tetragonal AlRb2H5 (space group P4/mmm, tetragonal), at the lattice parameters of Cs2AlH5 by HLE16 -> mean electronic dielectric constant ε∞ 2.387, zero-frequency electronic refractive index (directional average) 1.545, birefringence Δn (ne − no) 0.128
tetragonal Hf2SiGeO8 (space group I-4m2, tetragonal) by r2SCAN -> mean electronic dielectric constant ε∞ 3.836, zero-frequency electronic refractive index (directional average) 1.959, birefringence Δn (ne − no) 0.078
orthorhombic Rb2KCsBr4F4 (space group Amm2, orthorhombic) by r2SCAN+D4 -> mean electronic dielectric constant ε∞ 2.714, zero-frequency electronic refractive index (directional average) 1.647
monoclinic Al4InSbP4 (space group Cm, monoclinic) by r2SCAN -> mean electronic dielectric constant ε∞ 8.456, zero-frequency electronic refractive index (directional average) 2.908
monoclinic SrBaK2I6 (space group C2/m, monoclinic) by PBEsol -> mean electronic dielectric constant ε∞ 3.479, zero-frequency electronic refractive index (directional average) 1.865
monoclinic LuY3O8 (space group Cm, monoclinic) by r2SCAN+D3(BJ)-ATM -> mean electronic dielectric constant ε∞ 3.898, zero-frequency electronic refractive index (directional average) 1.974
zinc-blende BeSe (space group F-43m), +1% biaxial strain in the (001) plane, other dimensions held by LDA -> mean electronic dielectric constant ε∞ 6.091, zero-frequency electronic refractive index (directional average) 2.468, birefringence Δn (ne − no) -0.009 [experimental value: unstrained BeSe (F-43m): electronic permittivity = 6.1]
tetragonal Rb2SeCl4IBr (space group I4mm, tetragonal), (110) plane strained biaxially by +2.4%, remaining dimensions unchanged by r2SCAN -> mean electronic dielectric constant ε∞ 3.604, zero-frequency electronic refractive index (directional average) 1.898
tetragonal AuLa2LiO2Se2 (space group P-4m2, tetragonal) by PBEsol (remark: doubtful) -> mean electronic dielectric constant ε∞ 7.897, zero-frequency electronic refractive index (directional average) 2.810
monoclinic NaO2Cl (space group C2/c, monoclinic) by LDA -> mean electronic dielectric constant ε∞ 2.750, zero-frequency electronic refractive index (directional average) 1.658
triclinic Bi4O7 (space group P-1, triclinic), (001) plane strained biaxially by +2%, remaining dimensions unchanged by PBEsol (remark: doubtful) -> mean electronic dielectric constant ε∞ 7.120, zero-frequency electronic refractive index (directional average) 2.668
RbTaF6 (space group Fm-3m), +2% uniaxial strain along [001], other dimensions held by r2SCAN+D3(BJ)-ATM -> mean electronic dielectric constant ε∞ 1.651, zero-frequency electronic refractive index (directional average) 1.285, birefringence Δn (ne − no) -0.002
layered perovskite Ta2SrK2O7, external pressure of 9 GPa by AK13 -> mean electronic dielectric constant ε∞ 3.760, zero-frequency electronic refractive index (directional average) 1.939, birefringence Δn (ne − no) -0.100
rhombohedral Na6SrF8 (space group R-3, rhombohedral), at the lattice parameters of SrAg6F8 by r2SCAN+D3(BJ) -> mean electronic dielectric constant ε∞ 1.819, zero-frequency electronic refractive index (directional average) 1.349, birefringence Δn (ne − no) 0.010
Mg2HgZnSe4 (space group Pmm2) by r2SCAN -> mean electronic dielectric constant ε∞ 5.932, zero-frequency electronic refractive index (directional average) 2.436
monoclinic Al2InSc2N5 (space group C2/m, monoclinic), (001) plane strained biaxially by +2%, remaining dimensions unchanged by r2SCAN+D3(BJ)-ATM -> mean electronic dielectric constant ε∞ 7.160, zero-frequency electronic refractive index (directional average) 2.676
tetragonal ZnHgMg2Te4 (space group P-4m2, tetragonal) by PBEsol (remark: doubtful) -> mean electronic dielectric constant ε∞ 8.168, average lattice thermal conductivity at 300 K 1.811 W m⁻¹ K⁻¹, κph(300 K) perpendicular to the c axis 2.234 W m⁻¹ K⁻¹, c-axis component of the lattice thermal conductivity tensor at 300 K 0.963 W m⁻¹ K⁻¹, directionally averaged lattice thermal conductivity at 300 K without isotope scattering 1.844 W m⁻¹ K⁻¹, zero-frequency electronic refractive index (directional average) 2.858
Ga2STe2 (space group Imm2), at 2 GPa by PBEsol (remark: doubtful) -> mean electronic dielectric constant ε∞ 10.30, zero-frequency electronic refractive index (directional average) 3.209
tetragonal Zn2MgBeS4 (space group P-42m, tetragonal) by PBEsol -> mean electronic dielectric constant ε∞ 5.420, zero-frequency electronic refractive index (directional average) 2.328, birefringence Δn (ne − no) 0.000
triclinic Mg2SiGeP3Bi (space group P1, triclinic) by r2SCAN (remark: doubtful) -> mean electronic dielectric constant ε∞ 10.20, zero-frequency electronic refractive index (directional average) 3.194
tetragonal Cd2BeS2Se (space group I-4m2, tetragonal) by EV93 -> mean electronic dielectric constant ε∞ 5.638, zero-frequency electronic refractive index (directional average) 2.374
rhombohedral Al2Bi2SrO7 (space group R32, rhombohedral) by AM05 -> mean electronic dielectric constant ε∞ 3.602, zero-frequency electronic refractive index (directional average) 1.898, birefringence Δn (ne − no) -0.156
tetragonal ScRbF2Cl2 (space group P4/mmm, tetragonal) by r2SCAN -> mean electronic dielectric constant ε∞ 2.549, zero-frequency electronic refractive index (directional average) 1.597, birefringence Δn (ne − no) 0.125
rhombohedral FrIBrCl (space group R3m, rhombohedral) by r2SCAN+D3(BJ)-ATM -> mean electronic dielectric constant ε∞ 3.397, zero-frequency electronic refractive index (directional average) 1.843, birefringence Δn (ne − no) 0.511
rhombohedral GaAlBaB2O7 (space group R3, rhombohedral), uniaxially strained by +1.2% along [11-20] by PBEsol -> mean electronic dielectric constant ε∞ 2.630, zero-frequency electronic refractive index (directional average) 1.622
cubic RhHfP (space group F-43m, cubic) by r2SCAN (remark: doubtful) -> mean electronic dielectric constant ε∞ 14.60, zero-frequency electronic refractive index (directional average) 3.821
cubic Rb3TeF (space group Pm-3m, cubic) by PBEsol -> mean electronic dielectric constant ε∞ 3.827, zero-frequency electronic refractive index (directional average) 1.956, birefringence Δn (ne − no) 0.000
trigonal Ta2SrBa3S9 (space group P-3m1, trigonal) by PBEsol (remark: doubtful) -> mean electronic dielectric constant ε∞ 8.769, zero-frequency electronic refractive index (directional average) 2.961
monoclinic Zn2SrF6 (space group C2/m, monoclinic) by PBEsol -> mean electronic dielectric constant ε∞ 2.283, zero-frequency electronic refractive index (directional average) 1.511
LaScCu2O4 (space group P-3m1), on the lattice of YScCu2O4 by PBEsol -> mean electronic dielectric constant ε∞ 6.000, zero-frequency electronic refractive index (directional average) 2.449, birefringence Δn (ne − no) -0.108
tetragonal CdMgS2 (space group I-42d, tetragonal) by EV93 -> mean electronic dielectric constant ε∞ 4.354, zero-frequency electronic refractive index (directional average) 2.087, birefringence Δn (ne − no) -0.001
orthorhombic CaBa2Na3P2As (space group Amm2, orthorhombic) by PBEsol (remark: doubtful) -> mean electronic dielectric constant ε∞ 8.966, zero-frequency electronic refractive index (directional average) 2.994